Task: estimate the r2SCAN result for Pd6Cu2Au [P4_2/mnm, no. 136].
Answer: computed band gap 0.0 eV

Q: What does HSE06 give for Ag3NSeO3 [R3c, no. 161]?
A: The computed band gap is 2.0 eV.

Q: What does r2SCAN give for TmFePd6 [Fm-3m] (remark: 4f levels left out)?
A: The computed band gap is 0.0 eV.

Q: What does DD-r²SCANH with spin-orbit coupling give for TeO3 [Im-3, no. 204]?
A: The computed band gap is 3.5 eV.
In the lab, TeO3 (R-3c) shows an optical gap of 3.1 eV (at an unstated temperature, by diffuse reflectance).

Q: What does DD-r²SCANH with spin-orbit coupling give for CsBaBi [F-43m, no. 216]?
A: The computed band gap is 1.0 eV.

Task: estimate the r2SCAN result for CeCoB4 [Pbam, no. 55].
Answer: computed band gap 0.0 eV

Q: What does GW (G0W0 from r²SCAN) give for RbLi(NO3)2 [Pc, no. 7] (start: r²SCAN)?
A: The computed band gap is 7.9 eV.

Task: estimate the r2SCAN result for Mg2Co2H [P4/mmm, no. 123].
Answer: computed band gap 0.0 eV

Task: estimate the r2SCAN result for Ba3Y2P4 [Cmcm, no. 63].
Answer: computed band gap 0.7 eV

Q: What does HSE06 give for Sr4Sb2O9 [P2_1/c, no. 14]?
A: The computed band gap is 3.4 eV.

Q: What does r²SCAN+rVV10 give for NiGa2Sb3 [R3m, no. 160]?
A: The computed band gap is 0.0 eV.

Q: What does HSE06 give for Co2MnO5(OH) [Pmn21]?
A: The computed band gap is 1.3 eV.

Task: estimate the HSE06 result for SbTeSe [C2/m, no. 12].
Answer: computed band gap 0.0 eV

Q: What does r²SCAN+rVV10 give for Ge2MoS7 [P21/m]?
A: The computed band gap is 0.0 eV.

Q: What does HSE06 give for Ca2Mg3CdNiS7 [R3m, no. 160]?
A: The computed band gap is 2.5 eV.

Task: estimate the DD-RSH-CAM with spin-orbit coupling result for BaCl2 [P6_3/mmc, no. 194].
Answer: computed band gap 6.4 eV

Task: estimate the HSE06 result for RaMn2N2 [Pnma].
Answer: computed band gap 1.6 eV

Task: estimate the an optimally tuned hybrid with spin-orbit coupling result for LiScTe2 [R-3m].
Answer: computed band gap 1.2 eV

Q: What does HSE06+D3 give for WOI2 [Pmmn, no. 59]?
A: The computed band gap is 0.6 eV.

Task: estimate the HSE06 result for MnHfO3 [R-3, no. 148].
Answer: computed band gap 4.8 eV

Q: What does r²SCAN+U give for Fe2TiO5 [C2]?
A: The computed band gap is 2.4 eV.
As measured, Fe2TiO5 (Cmcm) has a band gap of 2.2 eV.

Q: What does DD-r²SCANH with spin-orbit coupling give for BaCO3 [Cmcm, no. 63]?
A: The computed band gap is 7.7 eV.

Q: What does HSE06 give for BaSiF6 [R-3m, no. 166]?
A: The computed band gap is 10.3 eV.

Q: What does r²SCAN+rVV10 give for CoInIrS4 [C2/m, no. 12]?
A: The computed band gap is 0.9 eV.